{"compound": "Nb3Mo3RuIr", "space_group": "Pmm2", "method": "PBEsol", "bulk modulus B [GPa]": 263}
{"compound": "HfAl2Mn3", "space_group": "No. 123", "method": "rMS-RPBEl", "enthalpy of formation [eV atom⁻¹]": -0.18}
{"compound": "In3Al3Sb5As", "space_group": "No. 156", "method": "PBEsol", "remark": "without LO-TO splitting", "top zone-centre optical mode [cm-1]": 339}
{"compound": "Co4Ni", "space_group": "Immm", "method": "PBEsol", "remark": "without LO-TO splitting", "top zone-centre optical mode [cm-1]": 259}
{"compound": "wurtzite ZnO", "space_group": "No. 186", "system": "+1% uniaxial strain along [1-100], other dimensions held", "method": "optB88-vdW", "remark": "without LO-TO splitting", "top zone-centre optical mode [cm-1]": 539, "observed": "unstrained ZnO (P63mc): highest zone-centre phonon = 551.7 cm⁻¹ (single crystal, 10 K, inelastic neutron scattering)"}
{"compound": "PbCd3S4", "space_group": "Cm", "system": "+2% biaxial strain in the (100) plane", "method": "r2SCANh", "computed minimum vertical band gap [eV]": 2.686}
{"compound": "CaMn2As2", "space_group": "P-3m1", "system": "+2% biaxial strain in the (0001) plane", "method": "r2SCAN", "remark": "not the ground state", "average volume per atom [Å^3/atom]": 23.1}
{"compound": "hexagonal diamond Si", "system": "+2% biaxial strain in the (11-20) plane, other dimensions held", "method": "spline MEAM (force field)", "lowest optical-branch frequency at the BZ center (negative for an imaginary mode) [cm-1]": 166.5}
{"compound": "TiNbNi", "space_group": "No. 69", "method": "PBEsol", "remark": "without LO-TO splitting", "top zone-centre optical mode [cm-1]": 320}
{"compound": "CdHg2Zn2Se5", "space_group": "I-4m2", "method": "TASK", "hole effective mass m_h* harmonically averaged over directions [m_0]": 0.236}
{"compound": "LaPt4Zn2", "space_group": "No. 139", "method": "PET-OMat-S (machine-learned potential)", "lowest optical-branch frequency at the BZ center (negative for an imaginary mode) [cm-1]": 41.93}
{"compound": "Ba2H3Br", "space_group": "No. 164", "method": "PBEsol", "remark": "doubtful: two programs disagree under PBEsol", "birefringence (n_e − n_o)": -0.122}
{"compound": "SeO2", "space_group": "No. 19", "method": "PET-MAD-S 1.6 (machine-learned potential)", "average volume per atom [Å^3/atom]": 15.2, "observed": "SeO2 (P42/mbc): volume = 14.75 Å³/atom (286 K, diffraction)"}
{"compound": "ordered ZnS0.25Se0.75", "space_group": "No. 156", "system": "-1% biaxial strain in the (0001) plane", "method": "PBEsol", "total (electronic + ionic) dielectric constant": 9.6}
{"compound": "LiSb3O4F2", "space_group": "No. 38", "method": "r2SCAN", "remark": "doubtful: two programs disagree under PBEsol", "c-axis lattice parameter [Å]": 11.78}
{"compound": "Zr3Pt", "space_group": "No. 223", "method": "r2SCAN", "average volume per atom [Å^3/atom]": 20.1}